First-principles data

Compound & Symmetry & System & Method & Remark & Result & experiment \\
\hline
GaSb & - & (001) in-plane biaxial strain of +3%, no out-of-plane cell relaxation & GGA-PBE & - & min. optical phonon freq. at Γ (imag. as negative) 201.0 1/cm & - \\
β-TaNO & No. 14 & uniaxial strain ∥ [001]: -1.2% & r²SCAN & doubtful & hole effective mass (harmonic mean over directions) 1.220 m_0 & - \\
tetragonal LiGaO$_{2}$ & No. 92 & keeping the LiAlO$_{2}$ lattice & GGA-PBEsol & - & min. optical phonon freq. at Γ (imag. as negative) 69.24 1/cm; average electronic part of the relative permittivity 3.255; long-wavelength refractive index n$_{∞}$ averaged over polarisation directions 1.804; birefringence (n$_{e}$ − n$_{o}$) -0.033 & unstrained LiGaO2 (Pna21): electronic permittivity 3.017 (along c, ellipsometry), refractive index 1.7477 (single crystal, at 500 nm, least principal value) \\
monoclinic PtSSe & No. 12 & -0.8% biaxial strain parallel to (001) & DFT-LDA & - & strain energy 1.563 meV atom⁻¹; ⟨σ$_{∥}$⟩ (tension positive) -1.756 GPa & - \\
monoclinic Pb$_{2}$SiSe$_{4}$ & No. 14 & uniaxial strain ∥ [001]: +3% & DFT-LDA & - & calculated VBM–CBM gap 1.6 eV & - \\
TaNbC2 & P-6m2 & - & GGA-PBE & - & K$_{0}$ 281 GPa & - \\
LaMnGa2 & P4/mmm & - & GGA-PBEsol & - & lattice constant a 3.281 Å; c 7.013 Å; ρ 7.331 g/cm3; ⟨d$_{NN}$⟩ 2.789 Å; shortest Mn–neighbor distance in the first coordination shell 2.672 Å; first-shell Mn bond distance (max.) 2.672 Å & - \\
I-AuBr & - & +1% biaxial strain parallel to (110) & PBE+D3(BJ) & - & lattice constant a 7.005 Å; c 9.163 Å; ρ 8.182 g/cm3; ⟨d$_{NN}$⟩ 2.435 Å; shortest Br–neighbor distance in the first coordination shell 2.435 Å; first-shell Br bond distance (max.) 2.435 Å & unstrained AuBr (I41/amd): a = 6.94, c = 9.252 Å (diffraction); unstrained AuBr (phase not stated): density 7.9 g/cm³ \\
Ni3In2Bi2 & C2/m & - & GGA-PBEsol & - & volume 19 A^3/atom & - \\
Ta3VO10 & P4mm & - & GGA-PBEsol & - & volume 18 A^3/atom & - \\
tetragonal Mo$_{3}$Fe$_{3}$Al$_{2}$C$_{2}$ & No. 115 & external pressure of 4 GPa & GGA-PBE & - & lattice constant a 3.977 Å; c 7.868 Å; ρ 7.118 g/cm3; ⟨d$_{NN}$⟩ 2.114 Å; shortest Mo–neighbor distance in the first coordination shell 1.989 Å; first-shell Mo bond distance (max.) 2.060 Å & - \\
beta-NiMn & - & - & GGA-PBEsol & - & D(E$_{F}$) 0.795 states/eV per atom; average Fermi velocity 3.543 10⁵ m/s; spin polarization ratio near the Fermi energy -69.58 %; maximum atom-resolved spin moment 3.416 μB & - \\
Ga2AlP3 & I-4m2 & -0.75% biaxial strain in the (001) plane & GFN1-xTB (tight binding) & - & min. optical phonon freq. at Γ (imag. as negative) 86.88 1/cm & - \\
rhombohedral ordered Al$_{0.5}$In$_{0.5}$GaS$_{3}$ & No. 146 & - & DFT-LDA & - & effective mass of electrons 0.12 m_0 & - \\
tetragonal Ba$_{2}$ZrSnO$_{6}$ & No. 123 & - & HSE06@PBE & - & calculated VBM–CBM gap 5.6 eV & BaZr0.5Sn0.5O3 (alloy, Pm-3m): band gap 4.2 eV (UV-vis diffuse reflectance at room temperature) \\
Ba2CuCrF8 & Fmmm & - & GGA-PBEsol & doubtful & DOS within ~0.4 eV of E$_{F}$ 0.405 states/eV per atom; spin polarization ratio near the Fermi energy 50.97 % & - \\
SnBi$_{2}$Te$_{4}$ & - & isolated sheet & GGA-PBEsol & - & IP 5.1 eV & - \\
rhombohedral ordered AlAs$_{0.5}$Sb$_{0.5}$ & No. 160 & - & GGA-PBE & - & volume 27 A^3/atom & - \\
rhombohedral CdHgAsCl & No. 160 & - & GGA-PBEsol & doubtful: it includes the strain energy of another functional's geometry & E$_{f}$ -0.2 eV per atom & - \\
monoclinic Hf$_{2}$TiVO$_{8}$ & No. 8 & - & PW91 & - & maximum atom-resolved spin moment 0.959 μB & - \\
tetragonal ordered GeHf$_{0.5}$Zr$_{0.5}$O$_{3}$ & No. 99 & - & SevenNet-0 (machine-learned potential) & - & min. optical phonon freq. at Γ (imag. as negative) -262.6 1/cm & - \\
tetragonal ScNbO$_{4}$ & No. 115 & - & SevenNet-0 (machine-learned potential) & - & volume 11 A^3/atom & - \\
tetragonal LaScAl$_{2}$O$_{6}$ & No. 123 & external pressure of 20 GPa & GGA-PBE & - & calculated VBM–CBM gap 2.1 eV & - \\
trigonal ordered Cd$_{0.5}$Zn$_{0.5}$Te & No. 156 & (0001) in-plane biaxial strain of -2.4%, no out-of-plane cell relaxation & GGA-PBE & - & ⟨d$_{NN}$⟩ 2.691 Å; shortest Te–neighbor distance in the first coordination shell 2.650 Å; first-shell Te bond distance (max.) 2.817 Å & - \\